Calculated properties

HSEsol run on Zn3CdS4 (space group P3m1), Sb substitutional on Cd (Sb_Cd), sublattice concentration 1/4 finished: theoretical largest spacing between adjacent energy levels near the Fermi level = 1.813 eV, theoretical energy gap between occupied and unoccupied states = 0.000 eV, total spin magnetic moment of the cell = 1 μB, largest single-site spin moment (m_max) = 0.195 μB; vs measured: Cd0.25Zn0.75S (alloy, P63mc): band gap 3.2 eV (film, optical absorption)